Simulation summary

Formula & Symmetry & Case & experiment & Method & Result \\
\hline
RuOs3Al12 & Pmm2 & - & - & hybrid DFT (HSE06) & volume 15.3 Å³/atom \\
ZrSe2S & P21/m & - & - & r2SCAN+rVV10 & crystal density 5.13 g/cm3; energy above the lowest-energy combination of other phases -22 meV atom⁻¹; cohesive energy 4.95 eV atom⁻¹ \\
zirconia (ZrO2) & Pca21 & - & ZrO2 (P21/c): bulk modulus = 187 GPa (single crystal, average of single-crystal elastic constants from Brillouin scattering) & DFT (r2SCAN) & incompressibility 205 GPa \\
Al2O3 & Cm & - & Al2O3 (alumina): static permittivity = 9.9 (ceramic) & DFT (r2SCAN) & total (electronic + ionic) dielectric constant 7.5 \\
ordered Ta0.5Nb0.5N & P63/mmc & (20-21) facet & - & DFT (r2SCAN) & surface energy γ 2.82 J/m² \\
Cu3GeS4 & Pmn21 & (110) facet & - & r2SCAN+rVV10 & WF 5.64 eV \\
GeSiHI & P3m1 & - & - & r2SCAN+rVV10 & net spin moment 0.00 μB/atom \\
CuAu-ordered GaSb0.5As0.5 & - & - & - & HSE06+D3 & net spin moment 0.00 μB/atom \\
monoclinic lithium metaborate & - & - & - & DFT (r2SCAN) & incompressibility 62 GPa \\
Sc4C3 & I-43d & - & - & DFT (r2SCAN) & calculated bandgap energy 0.58 eV \\
NiSnO3 & R-3 & (0001) surface & - & r2SCAN+U & ionization potential (IP) 5.98 eV \\
K2LiCoH6 & Fm-3m & - & - & r2SCAN+rVV10 & crystal density 2.28 g/cm3; energy above the lowest-energy combination of other phases 76 meV atom⁻¹; cohesive energy 2.56 eV atom⁻¹ \\